Calculated properties

MgGeO3 ilmenite, temperature: 300, grain: 20 | DFT (r2SCAN) | lattice thermal conductivity in its best direction at 300 K by the Boltzmann equation in r2SCAN 18.10 W/(m K) | mean lattice thermal conductivity with one isotope of each element at 300 K by the Boltzmann equation in r2SCAN 17.43 W/(m K) | share of the heat-carrying phonons' scattering that is by four-phonon collisions at 300 K by the Boltzmann equation in r2SCAN 2.8 % | free path beyond which half of the heat is carried at 300 K by the Boltzmann equation in r2SCAN 66.5 nm | lattice thermal conductivity along a at 300 K by the Boltzmann equation in r2SCAN 18.10 W/(m K) | lattice thermal conductivity along b at 300 K by the Boltzmann equation in r2SCAN 18.10 W/(m K)
half-Heusler FeTaSb (F-43m), temperature: 300 | DFT (r2SCAN) | lattice thermal conductivity in its best direction at 300 K by the Boltzmann equation in r2SCAN 31.02 W/(m K) | mean lattice thermal conductivity with one isotope of each element at 300 K by the Boltzmann equation in r2SCAN 31.29 W/(m K) | share of the heat-carrying phonons' scattering that is by four-phonon collisions at 300 K by the Boltzmann equation in r2SCAN 3.0 % | free path beyond which half of the heat is carried at 300 K by the Boltzmann equation in r2SCAN 64.7 nm | lattice thermal conductivity along a at 300 K by the Boltzmann equation in r2SCAN 31.02 W/(m K) | lattice thermal conductivity along b at 300 K by the Boltzmann equation in r2SCAN 31.02 W/(m K) [experimental value: thermal conductivity = 8.8 W/(m K) (polycrystal, 295 K, laser flash)]
LaSbSiO6 (P-31c) | DFT (r2SCAN) | lattice thermal conductivity in its best direction at 300 K by the Boltzmann equation in r2SCAN 8.97 W/(m K) | ratio of the lattice thermal conductivity to the linear expansion at 300 K in r2SCAN 2.16 MW/m
Sn4WO11 (tin tungsten oxide) (P-1) | DFT (r2SCAN) | lattice thermal conductivity in its best direction at 300 K by the Boltzmann equation in r2SCAN 15.53 W/(m K)
chalcopyrite ZnGeN2, temperature: 300 | DFT (r2SCAN) | lattice thermal conductivity in its best direction at 300 K by the Boltzmann equation in r2SCAN 69.29 W/(m K) | mean lattice thermal conductivity with one isotope of each element at 300 K by the Boltzmann equation in r2SCAN 70.13 W/(m K) | share of the heat-carrying phonons' scattering that is by four-phonon collisions at 300 K by the Boltzmann equation in r2SCAN 3.4 % | free path beyond which half of the heat is carried at 300 K by the Boltzmann equation in r2SCAN 314.2 nm | lattice thermal conductivity along a at 300 K by the Boltzmann equation in r2SCAN 61.64 W/(m K) | lattice thermal conductivity along b at 300 K by the Boltzmann equation in r2SCAN 61.64 W/(m K)
Mg2Mo3O8 (magnesium molybdenum oxide) (P63mc), temperature: 300 | DFT (r2SCAN) | lattice thermal conductivity in its best direction at 300 K by the Boltzmann equation in r2SCAN 22.42 W/(m K) | mean lattice thermal conductivity with one isotope of each element at 300 K by the Boltzmann equation in r2SCAN 19.96 W/(m K) | share of the heat-carrying phonons' scattering that is by four-phonon collisions at 300 K by the Boltzmann equation in r2SCAN 2.0 % | free path beyond which half of the heat is carried at 300 K by the Boltzmann equation in r2SCAN 77.2 nm | lattice thermal conductivity along a at 300 K by the Boltzmann equation in r2SCAN 22.42 W/(m K) | lattice thermal conductivity along b at 300 K by the Boltzmann equation in r2SCAN 22.42 W/(m K)
BaTi6O13 (barium titanium oxide) (P-1) | DFT (r2SCAN) | lattice thermal conductivity in its best direction at 300 K by the Boltzmann equation in r2SCAN 2.55 W/(m K)
Be6GeO8 (P-42m), temperature: 300 | DFT (r2SCAN) | lattice thermal conductivity in its best direction at 300 K by the Boltzmann equation in r2SCAN 77.24 W/(m K) | mean lattice thermal conductivity with one isotope of each element at 300 K by the Boltzmann equation in r2SCAN 74.55 W/(m K) | share of the heat-carrying phonons' scattering that is by four-phonon collisions at 300 K by the Boltzmann equation in r2SCAN 1.8 % | free path beyond which half of the heat is carried at 300 K by the Boltzmann equation in r2SCAN 128.9 nm | lattice thermal conductivity along a at 300 K by the Boltzmann equation in r2SCAN 77.24 W/(m K) | lattice thermal conductivity along b at 300 K by the Boltzmann equation in r2SCAN 77.24 W/(m K)
Zn11SiSb10 (P1), temperature: 300 | DFT (r2SCAN) | lattice thermal conductivity in its best direction at 300 K by the Boltzmann equation in r2SCAN 1.84 W/(m K) | mean lattice thermal conductivity with one isotope of each element at 300 K by the Boltzmann equation in r2SCAN 1.69 W/(m K) | share of the heat-carrying phonons' scattering that is by four-phonon collisions at 300 K by the Boltzmann equation in r2SCAN 8.7 % | free path beyond which half of the heat is carried at 300 K by the Boltzmann equation in r2SCAN 107.0 nm | lattice thermal conductivity along a at 300 K by the Boltzmann equation in r2SCAN 1.75 W/(m K) | lattice thermal conductivity along b at 300 K by the Boltzmann equation in r2SCAN 1.71 W/(m K)
Y3GaTe6 (yttrium gallium telluride) (Cmc21), temperature: 300 | DFT (r2SCAN) | lattice thermal conductivity in its best direction at 300 K by the Boltzmann equation in r2SCAN 1.60 W/(m K) | mean lattice thermal conductivity with one isotope of each element at 300 K by the Boltzmann equation in r2SCAN 1.47 W/(m K) | share of the heat-carrying phonons' scattering that is by four-phonon collisions at 300 K by the Boltzmann equation in r2SCAN 5.1 % | free path beyond which half of the heat is carried at 300 K by the Boltzmann equation in r2SCAN 37.5 nm | lattice thermal conductivity along a at 300 K by the Boltzmann equation in r2SCAN 1.60 W/(m K) | lattice thermal conductivity along b at 300 K by the Boltzmann equation in r2SCAN 1.24 W/(m K)
GeTe2O8 (C2/m), temperature: 300 | r2SCAN+rVV10 | lattice thermal conductivity in its best direction at 300 K by the Boltzmann equation in r2SCAN 22.06 W/(m K) | mean lattice thermal conductivity with one isotope of each element at 300 K by the Boltzmann equation in r2SCAN 13.23 W/(m K) | share of the heat-carrying phonons' scattering that is by four-phonon collisions at 300 K by the Boltzmann equation in r2SCAN 5.0 % | free path beyond which half of the heat is carried at 300 K by the Boltzmann equation in r2SCAN 54.9 nm | lattice thermal conductivity along a at 300 K by the Boltzmann equation in r2SCAN 14.56 W/(m K) | lattice thermal conductivity along b at 300 K by the Boltzmann equation in r2SCAN 22.06 W/(m K)
Cu2MnS2 (copper manganese sulfide) (C2), temperature: 300 | DFT (r2SCAN) (remark: without scattering by spins) | lattice thermal conductivity in its best direction at 300 K by the Boltzmann equation in r2SCAN 1.30 W/(m K) | mean lattice thermal conductivity with one isotope of each element at 300 K by the Boltzmann equation in r2SCAN 1.18 W/(m K) | lattice thermal conductivity along a at 300 K by the Boltzmann equation in r2SCAN 1.29 W/(m K) | lattice thermal conductivity along b at 300 K by the Boltzmann equation in r2SCAN 1.30 W/(m K) | lattice thermal conductivity along c at 300 K by the Boltzmann equation in r2SCAN 0.93 W/(m K)
Cs6Rb2HfSnO8 (P21), temperature: 300 | DFT (r2SCAN) | lattice thermal conductivity in its best direction at 300 K by the Boltzmann equation in r2SCAN 0.58 W/(m K) | mean lattice thermal conductivity with one isotope of each element at 300 K by the Boltzmann equation in r2SCAN 0.54 W/(m K) | share of the heat-carrying phonons' scattering that is by four-phonon collisions at 300 K by the Boltzmann equation in r2SCAN 19.0 % | free path beyond which half of the heat is carried at 300 K by the Boltzmann equation in r2SCAN 10.8 nm | lattice thermal conductivity along a at 300 K by the Boltzmann equation in r2SCAN 0.53 W/(m K) | lattice thermal conductivity along b at 300 K by the Boltzmann equation in r2SCAN 0.52 W/(m K)
Be2PoTe (P-4m2), temperature: 300 | r2SCAN+rVV10 | lattice thermal conductivity in its best direction at 300 K by the Boltzmann equation in r2SCAN 50.78 W/(m K) | mean lattice thermal conductivity with one isotope of each element at 300 K by the Boltzmann equation in r2SCAN 55.74 W/(m K) | share of the heat-carrying phonons' scattering that is by four-phonon collisions at 300 K by the Boltzmann equation in r2SCAN 9.3 % | free path beyond which half of the heat is carried at 300 K by the Boltzmann equation in r2SCAN 173.0 nm | lattice thermal conductivity along a at 300 K by the Boltzmann equation in r2SCAN 50.78 W/(m K) | lattice thermal conductivity along b at 300 K by the Boltzmann equation in r2SCAN 50.78 W/(m K)
Ru-Zn-In-Sn compound Ru2ZnIn4Sn (P42/m), temperature: 300 | DFT (r2SCAN) | lattice thermal conductivity in its best direction at 300 K by the Boltzmann equation in r2SCAN 3.68 W/(m K) | mean lattice thermal conductivity with one isotope of each element at 300 K by the Boltzmann equation in r2SCAN 3.53 W/(m K) | share of the heat-carrying phonons' scattering that is by four-phonon collisions at 300 K by the Boltzmann equation in r2SCAN 5.8 % | free path beyond which half of the heat is carried at 300 K by the Boltzmann equation in r2SCAN 59.5 nm | lattice thermal conductivity along a at 300 K by the Boltzmann equation in r2SCAN 3.68 W/(m K) | lattice thermal conductivity along b at 300 K by the Boltzmann equation in r2SCAN 3.68 W/(m K)
PbTa2O6 (lead tantalum oxide) (C2/c) | DFT (r2SCAN) | lattice thermal conductivity in its best direction at 300 K by the Boltzmann equation in r2SCAN 5.12 W/(m K)
CdGeN2 (I-42d), temperature: 300 | DFT (r2SCAN) | lattice thermal conductivity in its best direction at 300 K by the Boltzmann equation in r2SCAN 28.04 W/(m K) | mean lattice thermal conductivity with one isotope of each element at 300 K by the Boltzmann equation in r2SCAN 28.34 W/(m K) | share of the heat-carrying phonons' scattering that is by four-phonon collisions at 300 K by the Boltzmann equation in r2SCAN 4.9 % | free path beyond which half of the heat is carried at 300 K by the Boltzmann equation in r2SCAN 370.6 nm | lattice thermal conductivity along a at 300 K by the Boltzmann equation in r2SCAN 28.04 W/(m K) | lattice thermal conductivity along b at 300 K by the Boltzmann equation in r2SCAN 28.04 W/(m K)
pyrochlore Hf2La2O7 | DFT (r2SCAN) | lattice thermal conductivity in its best direction at 300 K by the Boltzmann equation in r2SCAN 2.75 W/(m K)
Cs-Au-In-Ga compound Cs8AuIn8Ga3 (R-3c), temperature: 300 | DFT (r2SCAN) | lattice thermal conductivity in its best direction at 300 K by the Boltzmann equation in r2SCAN 0.23 W/(m K) | mean lattice thermal conductivity with one isotope of each element at 300 K by the Boltzmann equation in r2SCAN 0.23 W/(m K) | share of the heat-carrying phonons' scattering that is by four-phonon collisions at 300 K by the Boltzmann equation in r2SCAN 12.0 % | free path beyond which half of the heat is carried at 300 K by the Boltzmann equation in r2SCAN 18.6 nm | lattice thermal conductivity along a at 300 K by the Boltzmann equation in r2SCAN 0.23 W/(m K) | lattice thermal conductivity along b at 300 K by the Boltzmann equation in r2SCAN 0.23 W/(m K)
SiS (Cmc21) | r2SCAN+rVV10 | lattice thermal conductivity in its best direction at 300 K by the Boltzmann equation in r2SCAN 21.44 W/(m K)
Sr3Ta2O8 (strontium tantalum oxide) (C2/c) | DFT (r2SCAN) | lattice thermal conductivity in its best direction at 300 K by the Boltzmann equation in r2SCAN 4.45 W/(m K)
Au3Zn2CuSi2Te8 (P-4), temperature: 300 | DFT (r2SCAN) | lattice thermal conductivity in its best direction at 300 K by the Boltzmann equation in r2SCAN 0.36 W/(m K) | mean lattice thermal conductivity with one isotope of each element at 300 K by the Boltzmann equation in r2SCAN 0.35 W/(m K) | share of the heat-carrying phonons' scattering that is by four-phonon collisions at 300 K by the Boltzmann equation in r2SCAN 23.4 % | free path beyond which half of the heat is carried at 300 K by the Boltzmann equation in r2SCAN 3.9 nm | lattice thermal conductivity along a at 300 K by the Boltzmann equation in r2SCAN 0.36 W/(m K) | lattice thermal conductivity along b at 300 K by the Boltzmann equation in r2SCAN 0.36 W/(m K)
Cu3Au3Nb2Se8 (copper gold niobium selenide) (P-43m) | DFT (r2SCAN) | lattice thermal conductivity in its best direction at 300 K by the Boltzmann equation in r2SCAN 0.67 W/(m K)
RuP4 (ruthenium phosphide) (P41212), temperature: 300 | DFT (r2SCAN) | lattice thermal conductivity in its best direction at 300 K by the Boltzmann equation in r2SCAN 16.15 W/(m K) | mean lattice thermal conductivity with one isotope of each element at 300 K by the Boltzmann equation in r2SCAN 16.38 W/(m K) | share of the heat-carrying phonons' scattering that is by four-phonon collisions at 300 K by the Boltzmann equation in r2SCAN 3.4 % | free path beyond which half of the heat is carried at 300 K by the Boltzmann equation in r2SCAN 87.7 nm | lattice thermal conductivity along a at 300 K by the Boltzmann equation in r2SCAN 16.15 W/(m K) | lattice thermal conductivity along b at 300 K by the Boltzmann equation in r2SCAN 16.15 W/(m K)
2H-WTe2, temperature: 300 | r2SCAN+D4 | lattice thermal conductivity in its best direction at 300 K by the Boltzmann equation in r2SCAN 23.92 W/(m K) | mean lattice thermal conductivity with one isotope of each element at 300 K by the Boltzmann equation in r2SCAN 16.88 W/(m K) | share of the heat-carrying phonons' scattering that is by four-phonon collisions at 300 K by the Boltzmann equation in r2SCAN 3.6 % | free path beyond which half of the heat is carried at 300 K by the Boltzmann equation in r2SCAN 112.0 nm | lattice thermal conductivity along a at 300 K by the Boltzmann equation in r2SCAN 23.92 W/(m K) | lattice thermal conductivity along b at 300 K by the Boltzmann equation in r2SCAN 23.92 W/(m K)
CsKAs (cesium potassium arsenide) (R-3m), temperature: 300 | DFT (r2SCAN) | lattice thermal conductivity in its best direction at 300 K by the Boltzmann equation in r2SCAN 0.49 W/(m K) | mean lattice thermal conductivity with one isotope of each element at 300 K by the Boltzmann equation in r2SCAN 0.47 W/(m K) | share of the heat-carrying phonons' scattering that is by four-phonon collisions at 300 K by the Boltzmann equation in r2SCAN 14.9 % | free path beyond which half of the heat is carried at 300 K by the Boltzmann equation in r2SCAN 2.6 nm | lattice thermal conductivity along a at 300 K by the Boltzmann equation in r2SCAN 0.49 W/(m K) | lattice thermal conductivity along b at 300 K by the Boltzmann equation in r2SCAN 0.49 W/(m K)
ordered Sn0.75Ge0.25 (I-42d), temperature: 300 | DFT (r2SCAN) (remark: without scattering by electrons; metallic, and in good metals electrons carry most of the heat; the lattice part leaves out scattering by electrons, so may be too high) | lattice thermal conductivity in its best direction at 300 K by the Boltzmann equation in r2SCAN 17.60 W/(m K) | mean lattice thermal conductivity with one isotope of each element at 300 K by the Boltzmann equation in r2SCAN 18.03 W/(m K) | lattice thermal conductivity along a at 300 K by the Boltzmann equation in r2SCAN 17.60 W/(m K) | lattice thermal conductivity along b at 300 K by the Boltzmann equation in r2SCAN 17.60 W/(m K) | lattice thermal conductivity along c at 300 K by the Boltzmann equation in r2SCAN 16.98 W/(m K)
Mg2CdO3 (P-3m1) | DFT (r2SCAN) | lattice thermal conductivity in its best direction at 300 K by the Boltzmann equation in r2SCAN 11.65 W/(m K)
CuZn2GaS4 (copper zinc gallium sulfide) (I-42m) | DFT (r2SCAN) | lattice thermal conductivity in its best direction at 300 K by the Boltzmann equation in r2SCAN 16.61 W/(m K)
Al2BeGeN4 (I-42m), temperature: 300 | DFT (r2SCAN) | lattice thermal conductivity in its best direction at 300 K by the Boltzmann equation in r2SCAN 87.35 W/(m K) | mean lattice thermal conductivity with one isotope of each element at 300 K by the Boltzmann equation in r2SCAN 95.63 W/(m K) | share of the heat-carrying phonons' scattering that is by four-phonon collisions at 300 K by the Boltzmann equation in r2SCAN 1.7 % | free path beyond which half of the heat is carried at 300 K by the Boltzmann equation in r2SCAN 187.1 nm | lattice thermal conductivity along a at 300 K by the Boltzmann equation in r2SCAN 87.35 W/(m K) | lattice thermal conductivity along b at 300 K by the Boltzmann equation in r2SCAN 87.35 W/(m K)
MgZrO3 (magnesium zirconium oxide) (R3c) | DFT (r2SCAN) | lattice thermal conductivity in its best direction at 300 K by the Boltzmann equation in r2SCAN 11.26 W/(m K) | ratio of the lattice thermal conductivity to the linear expansion at 300 K in r2SCAN 1.34 MW/m
delafossite AlAuO2 (R-3m), temperature: 300 | DFT (r2SCAN) | lattice thermal conductivity in its best direction at 300 K by the Boltzmann equation in r2SCAN 40.59 W/(m K) | mean lattice thermal conductivity with one isotope of each element at 300 K by the Boltzmann equation in r2SCAN 38.88 W/(m K) | share of the heat-carrying phonons' scattering that is by four-phonon collisions at 300 K by the Boltzmann equation in r2SCAN 12.0 % | free path beyond which half of the heat is carried at 300 K by the Boltzmann equation in r2SCAN 47.5 nm | lattice thermal conductivity along a at 300 K by the Boltzmann equation in r2SCAN 40.59 W/(m K) | lattice thermal conductivity along b at 300 K by the Boltzmann equation in r2SCAN 40.59 W/(m K)